DFT results

LaMgBN in P4/nmm, #129 was studied in PET-OMat-S (machine-learned potential), where its elastic tensor component C44 equals 39.46 GPa and its Poisson's ratio (Voigt–Reuss–Hill average) equals 0.282.

Within PET-OMat-S (machine-learned potential), NiPtAl in I4mm, #107 is found to have an elastic tensor component C44 of 101.1 GPa, a Poisson's ratio (Voigt–Reuss–Hill average) of 0.345, a speed of sound (longitudinal, polycrystalline) of 4.753 km/s, a polycrystalline shear wave velocity of 2.312 km/s and a ΘD (elastic) of 327.1 K.

MgCdTe2 in P3m1, #156 was studied in PET-OMAD-S (machine-learned potential), where its elastic tensor component C44 equals 10.30 GPa, its Poisson's ratio (Voigt–Reuss–Hill average) equals 0.355, its speed of sound (longitudinal, polycrystalline) equals 3.329 km/s, its polycrystalline shear wave velocity equals 1.580 km/s and its ΘD (elastic) equals 163.6 K.

Within PET-OMat-S (machine-learned potential), PtNiAl3 in P3m1, #156 is found to have an elastic tensor component C44 of 78.97 GPa, a Poisson's ratio (Voigt–Reuss–Hill average) of 0.269, a speed of sound (longitudinal, polycrystalline) of 5.726 km/s, a polycrystalline shear wave velocity of 3.217 km/s and a ΘD (elastic) of 431.2 K.

W3Ni in Pm-3m, #221 was studied in PBEsol, where its elastic tensor component C44 equals 163.6 GPa, its Poisson's ratio (Voigt–Reuss–Hill average) equals 0.359, its speed of sound (longitudinal, polycrystalline) equals 4.866 km/s, its polycrystalline shear wave velocity equals 2.279 km/s and its ΘD (elastic) equals 314.1 K.

Within PET-MAD-S 1.6 (machine-learned potential), NaLiCo2O4 in R-3m, #166 (1 + 1 superlattice) is found to have an elastic tensor component C44 of 65.72 GPa, a Poisson's ratio (Voigt–Reuss–Hill average) of 0.243, a speed of sound (longitudinal, polycrystalline) of 7.313 km/s, a polycrystalline shear wave velocity of 4.258 km/s and a ΘD (elastic) of 685.6 K.

Pb3CdTe4 in R-3m, #166 was studied in PET-OMAD-S (machine-learned potential), where its elastic tensor component C44 equals 25.37 GPa, its Poisson's ratio (Voigt–Reuss–Hill average) equals 0.330, its speed of sound (longitudinal, polycrystalline) equals 2.809 km/s, its polycrystalline shear wave velocity equals 1.414 km/s and its ΘD (elastic) equals 149.2 K.

LiPt in P-6m2, #187 was studied in PET-OMAD-S (machine-learned potential), where its elastic tensor component C44 equals 34.63 GPa, its Poisson's ratio (Voigt–Reuss–Hill average) equals 0.287, its speed of sound (longitudinal, polycrystalline) equals 4.138 km/s, its polycrystalline shear wave velocity equals 2.260 km/s and its ΘD (elastic) equals 315.7 K.

TaRuRhCu in P4mm was studied in PET-OMat-S (machine-learned potential), where its elastic tensor component C44 equals 86.80 GPa, its Poisson's ratio (Voigt–Reuss–Hill average) equals 0.337, its speed of sound (longitudinal, polycrystalline) equals 5.002 km/s, its polycrystalline shear wave velocity equals 2.482 km/s and its ΘD (elastic) equals 340.1 K.

Within PET-OMAD-S (machine-learned potential), AgHF2 (silver bifluoride) in R-3m, #166 is found to have an elastic tensor component C44 of 4.14 GPa, a Poisson's ratio (Voigt–Reuss–Hill average) of 0.462, a speed of sound (longitudinal, polycrystalline) of 3.499 km/s, a polycrystalline shear wave velocity of 0.930 km/s and a ΘD (elastic) of 131.7 K.

In experiments on NbC (Fm-3m) at ambient pressure, the Debye temperature is 790 K (calorimetric, T³ term of the low-temperature heat capacity). In experiments on NbC (fcc, Fm-3m) at ambient pressure, the Poisson's ratio is 0.21. In experiments on NbC (rock salt, Fm-3m) at ambient pressure, the C44 is 150 GPa (single crystal). Within PBEsol, rock salt niobium carbide in Fm-3m, #225 (at 4 GPa) is found to have an elastic tensor component C44 of 184.8 GPa, a Poisson's ratio (Voigt–Reuss–Hill average) of 0.224, a speed of sound (longitudinal, polycrystalline) of 8.968 km/s, a polycrystalline shear wave velocity of 5.351 km/s and a ΘD (elastic) of 796.0 K.

Within PBEsol, LaZn in Pm-3m, #221 is found to have an elastic tensor component C44 of 39.36 GPa, a Poisson's ratio (Voigt–Reuss–Hill average) of 0.284, a speed of sound (longitudinal, polycrystalline) of 3.633 km/s, a polycrystalline shear wave velocity of 1.995 km/s and a ΘD (elastic) of 226.2 K.